At the PBE level, orthorhombic MgB₄ in Pnma, #62 shows an a of 5.485 angstrom, a lattice constant b of 4.396 angstrom and a c-axis length of 7.423 angstrom. Experiment gives it a = 5.464, b = 4.428, c = 7.472 Å (diffraction, on the paper's own axes).
At the r²SCAN level, D8₈ Mn₅Si₃ shows a cohesion energy of 4.14 eV/atom.
According to vdW-DF-cx, cubic Laves phase ScIr₂ has a mean atomic volume of 16 Å³/atom. When ScIr2 (Fd-3m) is measured, the volume is 16.53 Å³/atom (diffraction).
According to r²SCAN, orthorhombic Sr₂Nb₂O₇ in Cmc2₁, #36 (remark: with the DFT code's ε∞) has an ε(0) of 48. In experiments on it, the static permittivity is 48 (at 10 kHz).
At the r2SCAN+D4 level, ZnAl2O4 spinel in Fd-3m shows an ε(0) of 8. In experiments on it, the static permittivity is 8.5 (ceramic, at 12.3 GHz).
At the vdW-DF3-opt2 level, monoclinic K₂Sn₂S₅ in C2/c, #15 shows a ΔE_f of -0.8 eV/atom.
At the r2SCAN0 level, cubic diamond (C) shows a G_iso of 582 GPa, an aggregate Young's modulus of 1243 GPa, a polycrystalline Poisson's ratio ν of 0.0678, a C11 of 1174 GPa, a C12 of 132 GPa and a C13 of 132 GPa. Experimentally, it has a shear modulus of 534.3 GPa (diamond, Brillouin scattering), a Young's modulus of 1200 GPa (diamond, 298 K), a Poisson's ratio of 0.069 (diamond), a C11 of 1079 GPa (single crystal, 300 K) and a C12 of 125 GPa (diamond, 300 K).
According to HSE06, wurtzite BeO in P63mc has a highest zone-centre mode frequency (LO/TO splitting included) of 1120 cm⁻¹. When BeO (P63mc) is measured, the zone-centre LO phonon is 1097 cm⁻¹ (wurtzite (bromellite), E1).
According to HSE06, CdCl2-type NiCl₂ (remark: in its own antiferromagnetic order) has a total magnetic moment per atom of 0.0 μB/atom.
According to PBE, D022 TaAl₃ has a ΔE_f of -0.3 eV/atom. As measured, TaAl3 (I4/mmm) has a formation enthalpy of -26.1 kcal/mol (298 K).
At the LDA level, α-ZrSi shows an a of 6.901 angstrom, a lattice constant b of 3.747 angstrom and a c-axis length of 5.245 angstrom. As measured, it has a = 6.993, b = 3.784, c = 5.3 Å (powder, Debye-Scherrer XRD, on the paper's own axes).
At the r2SCAN with spin-orbit coupling, by independent particles and with the shift to HSE06's gap level, ceria (CeO₂) (using the r²SCAN-relaxed structure) shows a clamped-ion dielectric permittivity ε(∞) of 5.72. As measured, it has an electronic permittivity of 5.31 (fluorite).